tetragonal Cu2 O4 Y1 (#88) was studied in r²SCAN, where its atomic volume equals 11 Å3/atom.
CaK2Se2 (P-3m1) (-0.8% biaxial strain in the (10-10) plane) was studied in PBEsol+D3(BJ) (remark: doubtful), where its harmonic mean of the directional hole effective masses equals 2.312 m_0.
Within rev-vdW-DF2, Mo3VS8 (P-6m2) (at 4.5 GPa) is found to have a magnetic moment of 0.0 μ_B/atom.
orthorhombic Ni4 Sn4 Y3 (#71) was studied in r²SCAN+rVV10, where its density of states within about 0.4 eV of the Fermi energy equals 0.619 states/eV per atom.
Zr3PO (R-3) (R-3 order with 25% unlike pairs) was studied in r²SCAN, where its density of states within about 0.4 eV of the Fermi energy equals 0.418 states/eV per atom.
trigonal ordered InTe<sub>0.5</sub>Se<sub>0.5</sub> (#156) was studied in rev-vdW-DF2, where its c<sub>44</sub> equals 10.42 GPa and its ν<sub>H</sub> equals 0.265.
Within GGA-PBEsol, Rb2KAg3Sb2 (R-3m) is found to have a lowest zone-centre optic mode frequency (negative when imaginary) of 47.20 cm⁻¹, a direction-averaged optical dielectric constant of 8.357 and a zero-frequency electronic refractive index (directional average) of 2.891.
orthorhombic SnBr<sub>2</sub> (tin(II) bromide) (#62) (+3% [001] uniaxial strain, lateral dimensions fixed) was studied in DD-r²SCANH, where its theoretical minimum direct band gap equals 3.675 eV. Measurements on unstrained SnBr2 (Pnma) find a band gap of 3.5 eV (single crystal, 300 K, optical absorption).
AuCu2Al (P4/mmm) was studied in MACE-MPA-0 (machine-learned potential), where its bulk modulus B<sub>0</sub> equals 141 GPa.
Within r²SCAN, orthorhombic In<sub>2</sub>Se (indium(I) selenide) (#42) is found to have an atomic volume of 28 Å3/atom.
zinc-blende indium nitride was studied in B3LYP, where its theoretical E<sub>g</sub> equals 0.8 eV. As measured, InN (F-43m) has a band gap of 0.61 eV (zincblende, direct).
Within PET-OMat-S+D3(BJ) (machine-learned potential), inverse perovskite Sr<sub>3</sub>GeO (#62) (at a pressure of 2 GPa) is found to have an atomic volume of 24 Å3/atom. Experiment gives Sr3GeO (Pnma) at ambient pressure a volume of 25.73 Å³/atom (diffraction).